First-principles data

According to vdW-DF3-opt2, ordered In₀.₅Ga₀.₅S₀.₅Te₀.₅ [P-3m1] has an average volume per atom of 28.1 Å³/atom.
At the r²SCAN level, cesium cyanide (CsCN) [Pmmn] shows an average volume per atom of 31.5 Å³/atom.
At the LDA level, NbMnFeSn [F-43m] shows an average volume per atom of 13.6 Å³/atom.
At the EAM (force field) level, Ti₄Fe [I4/m] (under biaxial strain of +0.8% in the (001) plane) shows an average volume per atom of 16.2 Å³/atom.
According to GGA-PBEsol, Ru₄NiAl₅ [P4/mmm] has an average volume per atom of 12.9 Å³/atom.
According to r²SCAN, AgGaSeTe [Cc] (pressurized to 1.5 GPa) has an average volume per atom of 26.9 Å³/atom.
According to r²SCAN, RbCrF6 [R-3] (-1.2% biaxial strain in the (0001) plane) has an average volume per atom of 14.6 Å³/atom.
According to SCAN+rVV10, SbS₂ [C2/m] (under biaxial strain of +0.5% in the (001) plane) has an average volume per atom of 23.4 Å³/atom.
At the r²SCAN level, rock-salt indium phosphide [Fm-3m] (under biaxial strain of +1% in the (110) plane) shows an average volume per atom of 21.0 Å³/atom. As measured, unstrained InP (F-43m) has a volume of 25.41 Å³/atom (diffraction).
According to GGA-PBEsol, CdBeSSe [Pmn21] (+0.8% biaxial strain in the (001) plane) has an average volume per atom of 20.6 Å³/atom.
At the HSE level, LiK₂AlCl₆ [Fm-3m] shows an average volume per atom of 23.5 Å³/atom.
At the LDA level, LaPtSn [P-6m2] (under biaxial strain of -3.6% in the (11-20) plane) shows an average volume per atom of 22.7 Å³/atom. In experiments on unstrained LaPtSn (Pnma), the volume is 23.63 Å³/atom (diffraction).
At the r2SCAN+D4+SOC level, Mg2HgZn2Se5 [I-4m2] (at 0.5 GPa) shows an average volume per atom of 24.9 Å³/atom.
At the r²SCAN level, In5As2Sb3 [Imm2] (-4.5% biaxial strain in the (001) plane) shows an average volume per atom of 30.9 Å³/atom.
According to PET-OMat-S (machine-learned potential), VPd₅Zn [P4/mmm] has an average volume per atom of 15.6 Å³/atom.
At the GGA-PBEsol level, RhPt2Si [C2/m] shows an average volume per atom of 14.0 Å³/atom.
At the PBEsol+D3(BJ) level, La₃AlO [Pm-3m] shows an average volume per atom of 23.7 Å³/atom.
At the LDA level, LuNiSiN [P4/nmm] shows an average volume per atom of 12.4 Å³/atom.
According to HSE, SnZrCl₆ [R-3] has an average volume per atom of 29.2 Å³/atom.
According to rev-vdW-DF2, HgPbS [P3m1] has an average volume per atom of 29.8 Å³/atom.
At the r²SCAN level, Ga₆Sb₃SeS₂ [C2/m] shows an average volume per atom of 21.2 Å³/atom.
At the vdW-DF2 level, ordered Mo₀.₅W₀.₅S₂ [P-6m2] shows an average volume per atom of 20.1 Å³/atom.
At the LDA level, ordered Na₀.₅K₀.₅F [R-3m] shows an average volume per atom of 14.2 Å³/atom.
According to PET-OMat-S (machine-learned potential), BaAuGa₂Si [I4mm] has an average volume per atom of 22.6 Å³/atom.
At the MACE-MPA-0 (machine-learned potential) level, VMoNi₁₀ [P-1] shows an average volume per atom of 11.4 Å³/atom.
According to rVV10, InSiTe2S [C2] has an average volume per atom of 29.2 Å³/atom.
According to LDA, Ca₃ZnAg₂ [P4/mmm] has an average volume per atom of 22.7 Å³/atom.
According to r²SCAN, TiNiCuZn [F-43m] has an average volume per atom of 12.7 Å³/atom.
At the r2SCAN+SOC level, Ti₃TaIn₂ [P-3m1] shows an average volume per atom of 18.2 Å³/atom.
According to GGA-PBEsol, titanium aluminide (TiAl) [P2₁/m] (remark: doubtful: it relaxed to a cell whose proportions differ from the given one's by over 8%) has an average volume per atom of 15.8 Å³/atom.
At the SevenNet-l3i5 (machine-learned potential) level, Rb4BeAs2 [R-3m] shows an average volume per atom of 40.7 Å³/atom.
At the r²SCAN level, Cd4HgTe5 [R3m] shows an average volume per atom of 35.3 Å³/atom.